{"formula": "CaBi2GeO6", "sg": "R3", "xc": "DFT-HSE06", "theoretical direct band gap [eV]": 4.268, "median photon energy of the optical transitions [eV]": 7.359}
{"formula": "Cu4Zr2Te5S", "sg": "Cm, no. 8", "case": "+1.5% biaxial strain parallel to (001)", "xc": "DFT-HSE06", "theoretical direct band gap [eV]": 1.023, "elastic strain energy [meV atom⁻¹]": 2.772, "mean in-plane normal stress in the tension-positive convention [GPa]": 1.380}
{"formula": "Ba2La2O5", "sg": "P2_1/c, no. 14", "xc": "mBJ", "theoretical direct band gap [eV]": 4.683}
{"formula": "chalcopyrite cadmium germanium diarsenide", "case": "at 1 GPa", "xc": "LAK", "theoretical direct band gap [eV]": 0.231, "observed": "CdGeAs2 (chalcopyrite, I-42d) at ambient pressure: band gap = 0.53 eV (298 K)"}
{"formula": "Ba2SrZr2PbO9", "sg": "P-3m1", "xc": "GW (G₀W₀@r²SCAN)", "theoretical direct band gap [eV]": 4.886}
{"formula": "GaAlPAs", "sg": "P3m1, no. 156", "case": "-1.5% biaxial strain parallel to (0001)", "xc": "LDA (VWN)", "theoretical direct band gap [eV]": 1.103}
{"formula": "tellurium(IV) oxide (TeO2)", "sg": "P-42_1m, no. 113", "xc": "rev-vdW-DF2", "theoretical direct band gap [eV]": 3.260, "observed": "TeO2 (alpha-TeO2 (paratellurite), P41212): smallest direct gap = 3.79 eV (powder, diffuse reflectance spectroscopy)"}
{"formula": "KLaTi2O6", "sg": "Amm2", "case": "started as Cm", "xc": "B3LYP", "theoretical direct band gap [eV]": 3.936}
{"formula": "BaMgBiF", "sg": "P4/nmm, no. 129", "xc": "SOGGA", "theoretical direct band gap [eV]": 0.892, "observed": "band gap = 0.9 eV (LaOAgS-type (1111) tetragonal, powder, diffuse reflectance)"}
{"formula": "K3Na6SbAs2O12", "sg": "I222, no. 23", "xc": "TASK", "theoretical direct band gap [eV]": 5.087}
{"formula": "platinous sulfide (PtS)", "sg": "P4_2/mmc, no. 131", "xc": "SOGGA", "theoretical direct band gap [eV]": 0.511, "observed": "optical gap = 0.8 eV (298 K)"}
{"formula": "carbon (C)", "sg": "C2/m, no. 12", "xc": "DFT-HSE06", "theoretical direct band gap [eV]": 5.934, "harmonic mean of the directional hole effective masses [m0]": 0.490, "observed": "C (diamond, Fd-3m): smallest direct gap = 7.02 eV (single crystal, 295 K, type IIb, optical), hole mass = 0.75 m_e (298 K)"}
{"formula": "changchengite (IrBiS)", "case": "-3.6% uniaxial deformation along [001], cell otherwise fixed", "xc": "DD-r²SCANH", "theoretical direct band gap [eV]": 1.550}
{"formula": "Al5GaN5As", "sg": "P1, no. 1", "case": "+2.4% biaxial strain parallel to (001), zero out-of-plane strain", "xc": "DFT-HSE06", "theoretical direct band gap [eV]": 1.772, "harmonic mean of the directional hole effective masses [m0]": 0.719, "elastic strain energy [meV atom⁻¹]": 16.80, "mean in-plane normal stress in the tension-positive convention [GPa]": 8.819}
{"formula": "Au2ZnSiSe4", "sg": "Pmn21", "case": "-3% uniaxial strain along [001], other dimensions held", "xc": "DFT-HSE06", "theoretical direct band gap [eV]": 1.810}
{"formula": "HgScAlSe2Te2", "sg": "C2, no. 5", "xc": "evGW@r²SCAN", "theoretical direct band gap [eV]": 2.545}
{"formula": "NaSnSb", "sg": "P63mc", "xc": "DFT-HSE06", "theoretical direct band gap [eV]": 0.638}
{"formula": "La4InGa3O12", "sg": "P-1, no. 2", "xc": "r²SCANh", "theoretical direct band gap [eV]": 5.003}
{"formula": "Au2ZnSiSe2Te2", "sg": "C2, no. 5", "xc": "DFT-HSE06", "theoretical direct band gap [eV]": 1.514, "harmonic mean of the directional hole effective masses [m0]": 0.967}
{"formula": "Mg3ZnPb2S4Se2", "sg": "P1, no. 1", "case": "at the lattice parameters of Mg3ZnCd2S4Se2", "xc": "DSH", "theoretical direct band gap [eV]": 3.190}
{"formula": "Mg2PbS3", "sg": "P-3m1, no. 164", "xc": "SCAN", "theoretical direct band gap [eV]": 2.422}
{"formula": "C6H6N2O4S", "sg": "Cc, no. 9", "case": "at 3 GPa", "xc": "HSE06+D3", "theoretical direct band gap [eV]": 3.628}
{"formula": "CS14", "sg": "R-3m, no. 166", "case": "at 0.5 GPa", "xc": "HSE06+D3", "theoretical direct band gap [eV]": 3.674, "harmonic mean of the directional hole effective masses [m0]": 2.438}
{"formula": "RbLiWO4", "sg": "P31c, no. 159", "xc": "DFT-r2SCAN", "theoretical direct band gap [eV]": 5.258}